{"compound": "alpha-molybdenum ditelluride", "system": "+1% uniaxial strain along [11-20]", "expt.": "unstrained MoTe2 (P63/mmc): volume = 24.96 Å³/atom (diffraction)", "method": "rev-vdW-DF2", "volume per atom [Å³/atom]": 25.8}